Calculated properties

r2SCAN+D3(BJ) run on GeBr4 (P-43m), +4.5% biaxial strain in (001), no Poisson relaxation (remark: doubtful) finished: electron effective mass m* = 0.67 m_0
DFT-PBE run on BaZrGa2Pb2 (Amm2) finished: DOS near EF (about ±0.2 eV) = 0.552 states/eV per atom
SevenNet-l3i5 (machine-learned potential) run on SnZrTe3 (R3m) finished: formation enthalpy = -0.43 eV/atom
DFT-PBEsol run on Heusler LiRhGa2 finished: density ρ = 7.742 g/cc, mean nearest-neighbour (NN) spacing = 2.590 angstrom, unit-cell parameter a = 5.980 angstrom, mean distance d_avg of the 8 nearest atoms from the Rh site = 2.590 angstrom; vs experimental value: a = 6.007 Å (diffraction)
DFT-HSE06 run on LuSH (P4/nmm), on the lattice of LaSH finished: theoretical energy band gap = 2.02 eV
DFT-PBEsol run on HfZr2SnS8 (I-4) finished: V/N = 20.3 Å³ per atom
RPBE run on PtPdNi2Si4 (Pm) finished: V/N = 14.1 Å³ per atom
DFT-r2SCAN run on Cd2Pb3Se2Te3 (Cm) finished: hole effective mass (harmonic mean over directions) = 0.642 m_0